First-principles data

formula  symmetry  case  experimental value  functional  remark  result
germanium (Ge)  #96  -  bulk modulus 76 GPa (Ge-III, st12, pressure derivative fixed at 5, compression)  GFN1-xTB (tight binding)  -  B0 59 GPa
β-MnO2  P42/mnm  +2.4% biaxial strain in the (001) plane, other dimensions held  -  PW91  doubtful: it includes the strain energy of another functional's geometry  ΔE vs. the undeformed cell -9.512 meV atom⁻¹
ordered W0.5Mo0.5N  #164  under uniaxial strain of +0.5% in the [0001] direction  -  PET-OMat-S (machine-learned potential)  -  cell volume per atom 10.2 Å³ per atom
AlB7As8  #25  -  -  r2SCAN+D3(BJ)  -  directional harmonic mean hole mass ⟨1/mh*⟩⁻¹ 0.378 mₑ
Cd6SSe2Te3  #8  -  -  DFT-PBEsol  doubtful: it includes the strain energy of another functional's geometry  formation energy -0.44 eV/atom
Mo2CoNi  P4/mmm  -  -  DFT-PBEsol  doubtful  computed Eg 0.00 eV
TiWO5  Amm2  +1.5% uniaxial strain along [001]  -  DFT-PBE  -  near-Fermi-level density of states (DOS, window half-width ≈ 0.2 eV) 0.078 states/eV per atom; ΔE vs. the undeformed cell 1.761 meV atom⁻¹; σ (uniaxial, tension positive) 2.762 GPa
ordered Ta0.5Nb0.5C  #166  (0001)-plane biaxial strain: +3%  -  PET-MAD-S 1.6 (machine-learned potential)  without LO-TO splitting  maximum zone-center phonon frequency (no LO-TO splitting) 624 1/cm
ordered Ga0.75Al0.25P0.5As0.5  #8  -  -  HSEsol  -  computed smallest valence-to-conduction band gap at the same k-point 1.823 eV
lanthanum yttrium oxide (LaYO3)  #156  (10-10)-plane biaxial strain: -1.5%  -  DFT-PBE  -  computed smallest valence-to-conduction band gap at the same k-point 4.389 eV
NbPt3SSe7  #6  -  -  PBE+D3(BJ)  -  ρ 8.575 g/cm³; mean nearest-neighbour distance 2.494 Å; a-axis lattice constant 6.268 Å; unit cell dimension b 3.640 Å; c-axis length 10.72 Å; cell angle beta (conventional cell) 91.04 degrees
iron(II) oxide (FeO)  #225  (001)-plane biaxial strain: -1%  -  PET-OMat-S (machine-learned potential)  -  ΔE vs. the undeformed cell 0.137 meV atom⁻¹; average in-plane stress (σxx + σyy)/2 (tensile > 0) -0.608 GPa
antimony telluride (Sb2Te3)  -  two-dimensional structure  -  DFT (LDA)  -  ionization potential (IP) 5.18 eV
ordered In0.5Ga0.5As0.5Sb0.5  #160  +3% biaxial (0001) strain at constant perpendicular cell length  -  PBE+D3(BJ)  -  near-Fermi-level density of states (DOS, window half-width ≈ 0.2 eV) 0.096 states/eV per atom
LiBiPb2O6  #146  -1.5% biaxial (0001) strain at constant perpendicular cell length  -  HSE06@PBE  -  computed smallest valence-to-conduction band gap at the same k-point 2.179 eV
TaWMo2Si8  #47  -  -  DFT-PBEsol  -  cell volume per atom 13.6 Å³ per atom
Al2O3  R-3  -  Al2O3 (R-3c): volume 8.50 Å³/atom (diffraction)  PET-MAD-S 1.6 (machine-learned potential)  -  cell volume per atom 8.9 Å³ per atom
CuPdOSe  Cm  -  -  DFT-PBEsol  -  near-Fermi-level density of states (DOS, window half-width ≈ 0.4 eV) 0.593 states/eV per atom
ordered NaBeAs0.5Sb0.5  #187  -  -  PET-MAD-S 1.6 (machine-learned potential)  without LO-TO splitting  maximum zone-center phonon frequency (no LO-TO splitting) 604 1/cm
Pd3Cd7  Im-3m  -  -  DFT-r2SCAN  -  ρ 8.739 g/cm³; mean nearest-neighbour distance 2.768 Å; a-axis lattice constant 9.438 Å; d_avg (Cd site to first-shell neighbours) 2.863 Å
H2FeSeO5  #15  -  -  MACE-MPA-0 (machine-learned potential)  -  lowest zone-center optical phonon frequency (negative if imaginary) 52.90 1/cm
Au2ZnSnSe4  #121  -  -  PET-OMat-S (machine-learned potential)  -  cell volume per atom 27.0 Å³ per atom
LaCu2  #191  -  volume 20.76 Å³/atom (diffraction)  PET-OMat-S (machine-learned potential)  -  cell volume per atom 20.7 Å³ per atom
Co2ZrV2  I4/mmm  -  -  DFT-PBEsol  -  B0 174 GPa